formula & space group & case & method & remark & result & experiment \\
\hline
PdNi6Cu2Sn3 & P-3m1 & - & DFT (PBEsol) & - & V/N 13 Å3/atom & - \\
Co & Fm-3m & - & DFT-LDA & - & total magnetic moment per atom 1.5 μB/atom & saturation moment per atom 1.7 μB (fcc, bulk phase value) \\
In3AlSbAs3 & Pmm2 & constrained to the In3AlSbP3 lattice & DFT (PBE) & - & ⟨d_NN⟩ 2.535 Å; average of the 4 shortest interatomic distances from the As site 2.580 Å & - \\
Ti2NbN3 & C2/m & - & MACE-MPA-0 (machine-learned potential) & without LO-TO splitting & top zone-centre optical mode 561 cm-1 & - \\
Fe2CoPt2 & I4mm & - & DFT-LDA & - & total magnetic moment per atom 1.5 μB/atom & - \\
ZnO & F-43m & - & rev-vdW-DF2 & - & modulus of rigidity (Hill average) 39.48 GPa; polycrystalline Young's modulus (Hill) 108.0 GPa; elastic modulus C11 162.0 GPa; elastic modulus C12 123.9 GPa; elastic modulus C44 63.96 GPa & ZnO (wurtzite, P63mc): shear modulus 46 GPa (single crystal, average computed from measured stiffnesses), Young's modulus 124 GPa \\
LuYAl2O6 & P4/mmm & - & DFT (PBE) & - & theoretical E_g 3.0 eV & - \\
TiWO5 & Pm & - & DFT (PBE) & - & theoretical smallest direct gap 1.483 eV & - \\
GaTe & - & sheet, +3% biaxial strain in its plane & DFT (PBEsol) & - & CBM depth below vacuum 4.0 eV & - \\
Mg2HgSTe2 & P3m1 & - & PET-MAD-S 1.6 (machine-learned potential) & - & modulus of rigidity (Hill average) 15.04 GPa; polycrystalline Young's modulus (Hill) 40.26 GPa; elastic modulus C11 65.35 GPa; elastic modulus C12 30.57 GPa; elastic modulus C13 27.13 GPa; elastic modulus C33 74.09 GPa & - \\
Pb3Ge2S5 & R-3m & - & DFT (PBEsol) & - & heat of formation -0.4 eV/atom & - \\
RuO4 & P-43n & pressurized to 0.5 GPa & rev-vdW-DF2 & - & hole conductivity effective mass (directional harmonic mean) 3.656 mₑ & - \\
Rb2MoO4 & C2/m & +2.25% uniaxial strain along [100] & PET-OMAD-S (machine-learned potential) & - & V/N 20 Å3/atom & unstrained Rb2MoO4 (C2/m): volume 20.24 Å³/atom (diffraction) \\
Y3AlO6 & R3 & - & HSE06@PBE & - & theoretical smallest direct gap 6.479 eV & - \\
HfZr3O8 & I-42m & +1.5% strain along [001], no Poisson relaxation & DFT (PBE) & - & theoretical smallest direct gap 4.242 eV & - \\
TaTiC & P3m1 & - & RPBE & - & V/N 14 Å3/atom & - \\
CoCuAl2 & P4/mmm & - & DFT (PBEsol) & - & lowest Γ-point phonon frequency excluding acoustic modes (imaginary reported as negative) 107.1 cm-1 & - \\
HgZnSSe & P3m1 & -3.6% biaxial strain parallel to (10-10) & PBE0 & doubtful: the step to a band edge, which was taken from another method's bands, may not hold here & theoretical smallest direct gap 1.362 eV & - \\
Lu4ErV2B7 & Cmmm & - & DFT (PBE) & - & heat of formation 0.0 eV/atom & - \\
Si5GeN8 & Pm & -3% uniaxial strain along [100] & HSE06@PBE & - & theoretical E_g 5.3 eV & - \\
BaSrHf2O6 & Fm-3m & - & DFT (PBE) & - & V/N 14 Å3/atom & - \\
B1 PbSe & - & - & GW (G0W0 from PBEsol) & - & theoretical smallest direct gap 0.591 eV & smallest direct gap 0.29 eV (rocksalt, 300 K, direct) \\
V3PdHg8 & P4/mmm & constrained to the V3PdZn8 lattice & DFT (PBE) & - & ⟨d_NN⟩ 2.693 Å; average of the 12 shortest interatomic distances from the Hg site 2.727 Å & - \\
Pb4Mn4PAs3 & Pmm2 & constrained to the Na4Mn4PAs3 lattice & DFT (PBE) & - & DOS near E_F (about ±0.4 eV) 0.795 states/eV per atom; spin polarisation near the Fermi level -1.03 %; largest atomic spin magnetic moment 2.535 μ_B & - \\